Computed values

- Ir3PtMn (space group R3m), at 2.5 GPa: BLYP magnetic moment per atom 0.21 μB per atom
- IrMn$_{2}$O$_{4}$ (space group P2/m): HSE V/N 11.2 Å3/atom
- NaSrHfNbO6 (space group F-43m): r²SCAN theoretical smallest direct gap 2.992 eV
- Cu$_{2}$MgF$_{12}$ (space group P$\bar{4}$m2), at 2 GPa: MACE-MPA-0+D3(BJ) (machine-learned potential) V/N 13.2 Å3/atom
- Al$_{5}$Ni$_{2}$Ru$_{3}$ (space group P2/m): r²SCAN R at 589 nm 51.37 %, optical constant n at 589 nm 2.755, extinction coefficient at 589 nm 2.926, optical constant n at 193 nm 2.522, extinction coefficient at 193 nm 1.754
- NbAg$_{3}$S$_{2}$Se$_{2}$ (space group Cmm2): r²SCAN (remark: doubtful) effective mass of electrons 1.26 m_e
- C$_{3}$BrN (space group P2$_{1}$/m): HSE06+D3 theoretical smallest direct gap 4.961 eV, hole eff. mass (directional harmonic avg.) 1.650 m_e
- ZnCd$_{3}$Te$_{4}$ (space group R3m): Stillinger-Weber (force field) C44 17.04 GPa, Poisson's ratio ν$_{H}$ in the Hill approximation 0.309, polycrystalline longitudinal sound velocity 3.520 km s⁻¹, transverse wave speed c$_{T}$ in a polycrystalline solid 1.850 km s⁻¹, Debye temperature (elastic) 193.2 K
- AlCdLiTe$_{3}$ (space group Cm): GGA-PBEsol calculated density 4.734 g/cm3, avg. NN distance r$_{NN}$ 2.651 Å, unit-cell parameter a 14.72 Å, cell length b 4.385 Å, length of lattice vector c 6.371 Å, β angle of the conventional unit cell 115.5 °
- Zr2FeIn (space group P4/mmm): HSE theoretical bandgap energy 0.00 eV
- Cu$_{4}$Mg$_{2}$SiGeS$_{6}$Se$_{2}$ (space group Cm): OFR2 effective mass of electrons 0.23 m_e
- Mo$_{2}$WS$_{6}$, 2D sheet, +1.5% biaxial strain in its plane: r²SCAN theoretical smallest direct gap 1.284 eV
- FeZnPb2O6 (space group R3), on the lattice of FeZnSn2O6: HSE magnetic moment per atom 0.40 μB per atom
- RuLaBa$_{2}$O$_{6}$ (space group R$\bar{3}$), -0.8% uniaxial strain along [1-100]: TASK largest local spin magnetic moment μ$_{spin}$ 2.176 μ_B [experiment: unstrained RuLaBa2O6 (P-1): ordered moment = 1.96 μB (powder, for Ru, neutron diffraction)]
- LiSr$_{2}$O$_{2}$I (space group R$\bar{3}$m): GGA-PBEsol lowest optical phonon frequency at Γ (imaginary shown as negative) 50.60 cm^-1, orientationally averaged electronic relative permittivity ε$_{r}$,∞ 3.707, isotropically averaged refractive index n(λ → ∞) 1.925, linear birefringence (e-ray index minus o-ray index) -0.138
- La4Ir3Zn (space group Pmm2), +4.5% uniaxial strain along [100]: r²SCAN longest La–X distance (X = first-shell neighbor) 3.374 Å, ⟨ε$_{⊥}$⟩ -1.630 %